Computed values

With r²SCAN+U, we obtain for TiIrF$_5$ in P4/nmm a calculated density of 6.43 g/cm³, a signed distance to the hull of all other phases (positive above) of 220 meV per atom and a Fermi-level density of states of 0.27 per eV per atom.
With r2SCAN, we obtain for the (001) surface of Cu2MgSiTe4 in I-42m a surface energy per unit area of 0.32 J/m2.
With r2SCAN, we obtain for a (115) slab of V$_7$Tc$_7$Ni$_3$Al$_4$B$_{14}$ in Amm2 (non-spin-polarized) a surface energy per unit area of 2.41 J/m2.
Calculations on Sc$_2$FeRh$_4$AlB$_2$ in Pmc2$_1$ with r2SCAN yield an incompressibility of 187 GPa.
Calculations on Y$_2$Sc$_3$Ni$_3$ in P2$_1$/c with r2SCAN (remark: the magnetic order is undecided) yield a net magnetic moment μ of 0.07 μB/atom.
With r²SCAN+rVV10, we obtain for InGe$_2$As in I$\bar{4}$2d a mean atomic volume of 25.7 Å³/atom.
With r2SCAN, we obtain for TiNi in Cc a mean atomic volume of 13.3 Å³/atom. Experimentally, TiNi (P21/m) has a volume of 13.69 Å³/atom (diffraction).
Calculations on Pb2TiReO6 in C2/m with HSE06 yield a largest local moment of 1.36 μB, a magnetization of 0.00 T and an energy gain of the FM state over the most stable alternative spin configuration of -104 meV per magnetic atom.